DFT results

Q: What does r2SCAN give for antifluorite Mg2Ge?
A: The VRH shear modulus G is 50.08 GPa, the E_VRH is 116.0 GPa, the c11 is 125.5 GPa, the c12 is 22.17 GPa, the c44 is 49.07 GPa and the Poisson's ratio from the Hill-averaged bulk and shear moduli is 0.158.
Measurements on it find a shear modulus of 46.8 GPa (Voigt average from measured stiffnesses), a C11 of 117.9 GPa (sound velocities), a C12 of 23 GPa (single crystal, 298 K, adiabatic) and a C44 of 47 GPa (single crystal, 298 K, adiabatic).

Task: estimate the SevenNet-0 (machine-learned potential) result for Ba6Bi2SbBr3 in C2/m.
Answer: VRH shear modulus G 15.80 GPa, E_VRH 41.75 GPa, highest zone-center phonon frequency of the computed cell 134.9 1/cm, ΔH_mix relative to Ba2SbBr (R-3m) and Ba2BiBr (R-3m) -0.016 meV per atom, Poisson's ratio from the Hill-averaged bulk and shear moduli 0.321 and longitudinal sound velocity v_l (polycrystalline) 3.385 km/s

Task: estimate the PBEsol result for antiperovskite Sc3AlC in Pm-3m.
Answer: VRH shear modulus G 87.80 GPa, E_VRH 206.6 GPa, c11 234.4 GPa, c12 42.46 GPa, c44 82.75 GPa and Poisson's ratio from the Hill-averaged bulk and shear moduli 0.176

Task: estimate the r²SCAN+D3(BJ) result for S5 Te1 Ti3 in Cm.
Answer: VRH shear modulus G 23.61 GPa, E_VRH 59.24 GPa, highest zone-center phonon frequency of the computed cell 401.0 1/cm and Poisson's ratio from the Hill-averaged bulk and shear moduli 0.255

Task: estimate the SevenNet-0 (machine-learned potential) result for Ac1 Ag1 H1 P1 in P4/nmm.
Answer: VRH shear modulus G 29.60 GPa, E_VRH 79.01 GPa, c11 139.6 GPa, c12 70.45 GPa, c13 72.05 GPa and c33 72.55 GPa

Task: estimate the MACE-MPA-0 (machine-learned potential) result for Al2 O9 Sr3 Ti1 in P-3m1.
Answer: VRH shear modulus G 76.94 GPa, E_VRH 198.5 GPa, c11 260.0 GPa, c12 107.0 GPa, c13 106.9 GPa and c33 254.7 GPa

Q: What does PET-OMat-S (machine-learned potential) give for V1 Zn7 in Fm-3m?
A: The VRH shear modulus G is 31.56 GPa, the E_VRH is 83.61 GPa, the c11 is 99.95 GPa, the c12 is 69.31 GPa, the c44 is 50.99 GPa and the Poisson's ratio from the Hill-averaged bulk and shear moduli is 0.325.

Task: estimate the MACE-MPA-0+D3(BJ) (machine-learned potential) result for Ba3 In4 O9 in R3.
Answer: VRH shear modulus G 45.94 GPa, E_VRH 120.7 GPa, c11 191.1 GPa, c12 85.73 GPa, c13 53.06 GPa and c33 208.1 GPa

Q: What does PET-MAD-S 1.6 (machine-learned potential) give for Ba1 O6 Pd2 Ra3 in C2?
A: The VRH shear modulus G is 41.61 GPa, the E_VRH is 107.7 GPa, the highest zone-center phonon frequency of the computed cell is 524.5 1/cm, the Poisson's ratio from the Hill-averaged bulk and shear moduli is 0.294, the longitudinal sound velocity v_l (polycrystalline) is 4.102 km/s and the transverse elastic wave velocity in the polycrystal is 2.217 km/s.

Task: estimate the SevenNet-l3i5 (machine-learned potential) result for F2 O1 Se2 Sr2 Zn2 in I4/mmm.
Answer: VRH shear modulus G 25.39 GPa, E_VRH 67.37 GPa, c11 117.2 GPa, c12 77.08 GPa, c13 42.49 GPa and c33 68.05 GPa

Q: What does SevenNet-l3i5 (machine-learned potential) give for TiV2CN2 in Cm?
A: The VRH shear modulus G is 139.8 GPa, the E_VRH is 350.6 GPa, the Poisson's ratio from the Hill-averaged bulk and shear moduli is 0.254, the longitudinal sound velocity v_l (polycrystalline) is 8.645 km/s, the transverse elastic wave velocity in the polycrystal is 4.963 km/s and the elastic Debye temperature θ_D is 781.7 K.

Q: What does PET-MAD-S 1.6 (machine-learned potential) give for C4 Mo1 Ti2 V1 in P2/m?
A: The VRH shear modulus G is 154.3 GPa, the E_VRH is 384.2 GPa, the Poisson's ratio from the Hill-averaged bulk and shear moduli is 0.245, the longitudinal sound velocity v_l (polycrystalline) is 8.649 km/s, the transverse elastic wave velocity in the polycrystal is 5.027 km/s and the elastic Debye temperature θ_D is 773.9 K.

Task: estimate the PBEsol result for BeGeAs2 in I-42d.
Answer: VRH shear modulus G 53.24 GPa, E_VRH 129.3 GPa, c11 126.5 GPa, c12 50.71 GPa and c13 48.47 GPa

Task: estimate the MACE-MPA-0 (machine-learned potential) result for Ir2 Sc1 Ta1 in Cmmm.
Answer: VRH shear modulus G 74.18 GPa, E_VRH 199.5 GPa, Poisson's ratio from the Hill-averaged bulk and shear moduli 0.345, longitudinal sound velocity v_l (polycrystalline) 4.501 km/s, transverse elastic wave velocity in the polycrystal 2.189 km/s and elastic Debye temperature θ_D 288.4 K

Task: estimate the PET-OMat-S (machine-learned potential) result for Al5 Cu1 Rh4 in P4/mmm.
Answer: VRH shear modulus G 82.24 GPa, E_VRH 212.4 GPa, c11 266.1 GPa, c12 115.5 GPa, c13 135.3 GPa and c33 222.9 GPa

Task: estimate the PET-OMat-S+D3(BJ) (machine-learned potential) result for Hg2 In1 K1 Se4 in I222.
Answer: VRH shear modulus G 8.34 GPa, E_VRH 22.11 GPa, Poisson's ratio from the Hill-averaged bulk and shear moduli 0.326, longitudinal sound velocity v_l (polycrystalline) 2.321 km/s, transverse elastic wave velocity in the polycrystal 1.180 km/s and elastic Debye temperature θ_D 126.4 K

Task: estimate the MACE-MPA-0 (machine-learned potential) result for DyAu3Ga2 in P6/mmm.
Answer: VRH shear modulus G 27.81 GPa, E_VRH 75.69 GPa, c11 117.0 GPa, c12 65.48 GPa, c13 74.37 GPa and c33 170.0 GPa

Q: What does PET-MAD-S 1.6 (machine-learned potential) give for In5PAs2Sb2 in R3m?
A: The VRH shear modulus G is 23.38 GPa, the E_VRH is 60.89 GPa, the c11 is 85.58 GPa, the c12 is 35.23 GPa, the c13 is 30.87 GPa and the c33 is 97.32 GPa.

Q: What does PET-OMat-S (machine-learned potential) give for C1 Cd1 Ti2 in R3m?
A: The VRH shear modulus G is 58.23 GPa, the E_VRH is 148.8 GPa, the c11 is 237.4 GPa, the c12 is 76.71 GPa, the c13 is 45.53 GPa and the c33 is 201.9 GPa.

Q: What does GFN1-xTB (tight binding) give for Cu8 Ru1 in I4/mmm?
A: The VRH shear modulus G is 20.77 GPa, the E_VRH is 57.22 GPa, the c11 is 104.3 GPa, the c12 is 54.87 GPa, the c13 is 72.87 GPa and the c33 is 92.86 GPa.

Q: What does PBEsol give for Ag1 Al1 Ge1 S3 Se1 in P1?
A: The VRH shear modulus G is 21.12 GPa, the E_VRH is 53.75 GPa, the highest zone-center phonon frequency of the computed cell is 432.0 1/cm, the ΔH_mix relative to AgAlGeSe4 (I-4) and AgAlGeS4 (I-4) is 2.363 meV per atom, the Poisson's ratio from the Hill-averaged bulk and shear moduli is 0.272 and the longitudinal sound velocity v_l (polycrystalline) is 4.053 km/s.

Task: estimate the PBEsol result for Au1 Cl1 Cs4 I2 in P2/m.
Answer: VRH shear modulus G 4.97 GPa, E_VRH 12.93 GPa, highest zone-center phonon frequency of the computed cell 95.10 1/cm, Poisson's ratio from the Hill-averaged bulk and shear moduli 0.300, longitudinal sound velocity v_l (polycrystalline) 2.009 km/s and transverse elastic wave velocity in the polycrystal 1.073 km/s

Task: estimate the PET-MAD-S 1.6 (machine-learned potential) result for Al1 Ba1 In1 Te4 in P4/nbm.
Answer: VRH shear modulus G 12.20 GPa, E_VRH 30.90 GPa, c11 34.88 GPa, c12 14.82 GPa, c13 12.42 GPa and c33 50.93 GPa

Task: estimate the EAM (force field) result for Ni1 Ti2 W1 in Fm-3m.
Answer: VRH shear modulus G 47.14 GPa, E_VRH 128.5 GPa, c11 181.5 GPa, c12 143.9 GPa, c44 85.76 GPa and Poisson's ratio from the Hill-averaged bulk and shear moduli 0.363